Calculated properties

Q: What does optB88-vdW give for the (001) surface plane of cubic ZnSb2 (No. 205) (9.8 Å film)?
A: The work function is 4.10 eV.

Task: estimate the PBE+D3(BJ) result for a two-dimensional crystal of monoclinic NbMoS4 (No. 12) (1 layer).
Answer: work function 6.00 eV

Task: estimate the vdW-DF-C09 result for a slab model of the (001) surface of ordered PtGe0.5Si0.5 (about 11 Å thick (on the ordered crystal's own axes)).
Answer: work function 4.69 eV

Q: What does PBE give for the (11-20) surface of CoFe (R-3m) (3.8 Å film)?
A: The work function is 4.19 eV.

Q: What does LDA give for the (001) surface of CrB-type CaSi (Cmcm) (3.9 Å film)?
A: The work function is 3.02 eV.

Task: estimate the PBE result for the (010) surface plane of monoclinic Ni2AuAg (No. 12) (4.2 Å film).
Answer: work function 4.66 eV

Q: What does PBE give for the (001) surface of TiRuSi (Pnma) (3.6 Å film)?
A: The work function is 3.91 eV.

Q: What does LDA give for the (111) surface plane of cubic aluminum (Al) (No. 225) (9.3 Å film)?
A: The work function is 4.19 eV.
Experiment gives it a work function of 4.23 eV (single crystal, (111) face, photoelectric threshold).

Q: What does HSE06 give for the (001) surface plane of FeSi-type rhodium silicide (7.1 Å film)?
A: The work function is 4.76 eV.

Task: estimate the PBEsol result for the (100) surface plane of tetragonal ordered Ge0.5SiSn0.5C (No. 119) (5.2 Å film) (remark: doubtful: the cells may differ in a second way, such as a distortion that only some of them made, so their differences needn't come from the stated change).
Answer: work function 4.99 eV

Task: estimate the r2SCAN result for a two-dimensional crystal of 1T-PtSSe (3 layers) (remark: doubtful).
Answer: work function 5.83 eV

Q: What does r2SCAN give for the (110) surface plane of tetragonal RuNiAl3 (No. 107) (8.7 Å film)?
A: The work function is 4.65 eV.

Task: estimate the PBEsol result for the (101) surface plane of PtS-type platinum(II) oxide (10.7 Å film).
Answer: work function 5.71 eV

Task: estimate the PBE result for the (110) surface plane of tetragonal TiCoNiAl (No. 99) (8.4 Å film).
Answer: work function 4.33 eV

Q: What does LDA give for a sheet of FeSe (P4/nmm) (2 layers) (remark: doubtful)?
A: The work function is 4.60 eV.
In the lab, FeSe (P4/nmm) shows a work function of 5.05 eV (on the (001) face, by laser photoemission, on a cleaved crystal).

Task: estimate the PBE result for the (10-10) surface plane of rhombohedral PtFe (No. 166) (3.9 Å film).
Answer: work function 4.87 eV

Task: estimate the PBEsol result for the (100) surface of TaSiAs (P4/nmm) (3.5 Å film).
Answer: work function 4.85 eV

Q: What does r2SCAN give for the (100) surface plane of monoclinic CoAl6 (No. 12) (8.6 Å film)?
A: The work function is 4.18 eV.

Q: What does PBE give for the (10-10) surface plane of NiAs-type chromium antimonide (No. 194) (13.7 Å film)?
A: The work function is 4.76 eV.

Task: estimate the PBE result for the (11-20) surface of AlCu (R-3m) (8.3 Å film).
Answer: work function 4.46 eV

Q: What does PBEsol give for the (001) surface plane of orthorhombic PtNi2 (No. 71) (3.9 Å film)?
A: The work function is 4.50 eV.

Q: What does PBE+rVV10L give for the (010) surface of TiSi (Cmmm) (6.2 Å film)?
A: The work function is 3.69 eV.

Q: What does LDA give for a sheet of WTe2 (Pmn21) (1 layer)?
A: The work function is 4.68 eV.
When WTe2 (Pmn21) is measured, the work function is 4.9 eV ((001) face, laser ARPES).

Task: estimate the PBEsol result for the (010) surface plane of monoclinic Hf2V2CN3 (No. 12) (4.6 Å film).
Answer: work function 3.73 eV